Simulation summary

| crystal | space group | system | theory | remark | result | expt. |
|---|---|---|---|---|---|---|
| In2AlAs2Sb | I-4m2 | Se substituting for As, 1 in 10 | PET-MAD-S 1.6 (machine-learned potential) | - | substitution energy -0.3 eV | - |
| Ca2PtSi | R3m | gold incorporated on the platinum sublattice, 1/7 substitution | BEEF-vdW | doubtful: it includes the strain energy of another functional's geometry | substitution energy 1.0 eV | - |
| MgPb2Se3 | P-3m1 | (10-10) surface, 3.6 Å film | DFT-PBEsol | - | calculated smallest direct gap 0.927 eV | - |
| Hf2Ge | I4/mcm | - | r²SCAN+SOC | - | density of states within about 0.4 eV of the Fermi level 0.390 states/eV per atom | - |
| wurtzite-stannite copper zinc silicon selenide | - | tellurium incorporated on the selenium sublattice (site 3 of 3), 1/16 substitution | SG4 | - | calculated widest gap near the Fermi level 0.500 eV; calculated gap between filled and empty levels 0.500 eV | Cu2ZnSiSe4 (Pmn21): band gap 2.35 eV (roughly, a direct gap, at room temperature, by electrolyte electroreflectance, on a single crystal) |
| Fe5Ni | C2/m | (010)-oriented surface, 3.6 Å thick film | EAM (force field) | not the ground state | surface energy 1.7 J/m2 | - |
| Ir7Rh3 | P-1 | Pt substituting for Rh (next to 12 Ir), 1 in 9 | MACE-MPA-0 (machine-learned potential) | - | substitution energy 0.3 eV | - |
| Fe2HfSi2 | Pbcm | (010)-oriented surface, 13.9 Å thick film | vdW-DF-C09 | - | calculated band gap 0.0 eV | - |
| TiZr2TaSe8 | C2/m | neutral Se vacancy (site 3 of 4), 24-atom cell | optB88-vdW | - | density of states within about 0.4 eV of the Fermi level 0.366 states/eV per atom | - |
| B5As3Sb2 | C2 | - | DFT (LDA) | - | electron effective mass 0.28 m_e | - |
| TaTe4I | P-1 | - | rVV10 | - | volume 33 Å³/atom | - |
| Ag4CuIn3 | P3m1 | (11-20)-oriented surface, 7.7 Å thick film | DFT (LDA) | doubtful: it includes the strain energy of another functional's geometry | surface energy 0.9 J/m2 | - |
| Hf2IrAl8 | P4/mmm | neutral oxygen in an interstitial position, periodic cell with 33 atoms | DFT-r2SCAN | - | largest shift of a host atom 0.205 Å | - |
| ordered Rb0.4Na0.6Br | C2/m | neutral missing rubidium atom, vs. pure elements, 30 atoms/cell | DFT-r2SCAN | - | formation energy 5.2 eV | - |
| Lu4Hf3O12 | P-1 | phosphorus incorporated on the oxygen sublattice (site 6 of 6), 1/24 substitution | r²SCAN+rVV10 | - | net spin moment of the cell 1 μB; largest spin moment on one atom 0.469 μB | - |
| ordered Zn0.5Cd0.5InGaSe2Te2 | C2 | - | PET-OMat-S (machine-learned potential) | - | bulk modulus 27 GPa | - |